When Na5AuO2S [P4/mmm] (-0.8% biaxial strain in the (001) plane) is calculated with PBE+D3, the calculated band gap is 1.96 eV. We ran r2SCAN+rVV10 on hexagonal La2O3 [P-3m1, trigonal] and found that its calculated band gap is 4.19 eV. Experimentally, it has a band gap of 5.4 eV (single crystal, optical absorption edge). When Ta6CAsN4 [Pm] (+3% uniaxial strain along [100]) is calculated with DFT-PBE, the calculated band gap is 0.00 eV. When 3R-MoS2 [R3m] (+2.25% shear strain between [0001] and [11-20]) is calculated with GFN1-xTB (tight binding) (remark: doubtful: it relaxed to a cell whose proportions differ from the given one's by over 8%), the calculated band gap is 1.04 eV. We ran HSE06@PBE on NaLiTaNbO6 [R3, rhombohedral] (-3% (11-20) biaxial strain) and found that its calculated band gap is 5.04 eV. When InSc3O6 [Pm] is calculated with rev-vdW-DF2, the calculated band gap is 2.58 eV. When In9Ga3Se6TeS5 [P31m, trigonal] (-2% (0001) biaxial strain) is calculated with PBE+D3(BJ), the calculated band gap is 0.95 eV. When pyrite-type MgF2 is calculated with DFT-HSE06, the calculated band gap is 9.33 eV. When MgF2 (P42/mnm) is measured, the band gap is 12.4 eV (reflectance). We ran DFT-r2SCAN on NbFeSb [F-43m] and found that its calculated band gap is 0.75 eV. Experimentally, NbFeSb (F-43m) has a band gap of 0.51 eV (at an unstated temperature, from high-temperature transport measurements). We ran DFT-r2SCAN on TaNbO5 [Pm, monoclinic] (at 6 GPa) and found that its calculated band gap is 2.46 eV. We ran r2SCAN0 on cubic Na2WO4 (under uniaxial strain of -4.5% in the [111] direction) and found that its calculated band gap is 7.84 eV. When RuRhCo2 [P3m1, trigonal] is calculated with DFT (LDA), the calculated band gap is 0.00 eV.